According to HSE06+D3(BJ), copper zirconium telluride (Cu2ZrTe3) [P21/m] has a calculated bandgap of 0.45 eV.
At the PBEsol level, Ti3Si5C8 [P3m1] (+2% (11-20) biaxial strain) shows an atomic volume of 11.7 A^3/atom.
According to PBEsol, magnesium mercury sulfide (MgHg3S4) [R3m] has an atomic volume of 24.7 A^3/atom.
At the HSE06 level, the Fe-Cu-Sn compound FeCuSn [Cmcm] shows a calculated bandgap of 0.00 eV.
According to rMS-RPBEl, cobalt palladium silicide (Co2PdSi2) [P4/mbm] (remark: doubtful: it includes the strain energy of another functional's geometry) has an E_form of -0.51 eV atom⁻¹.
According to BEEF-vdW, iron molybdenum selenide (FeMoSe4) [P2/c] has a density of states within about 0.4 eV of the Fermi energy of 0.666 states/eV per atom.
According to r²SCAN, K2NaSnOF5 [I4mm] has a calculated bandgap of 3.50 eV.
At the PBEsol level, Pb4Al6O12Te [I-43m] shows a calculated smallest valence-to-conduction band gap at the same k-point of 2.324 eV.
According to rev-vdW-DF2, Ge3Sc2Se3Te3 [R3m] has an E_form of -0.70 eV atom⁻¹.
According to LDA, C30H12O4 [P-1] has a calculated bandgap of 1.56 eV. Measurements on C30H12O4 (P-1) find an optical gap of 2.2 eV (film, UV-vis absorption onset).
At the PET-OMat-S (machine-learned potential) level, KNiSbBr2Cl4 [C2] (remark: without LO-TO splitting) shows a highest Γ-point phonon frequency of 233 cm⁻¹.
At the optB86b-vdW level, CTe2 [P42/mnm] shows an atomic volume of 34.8 A^3/atom.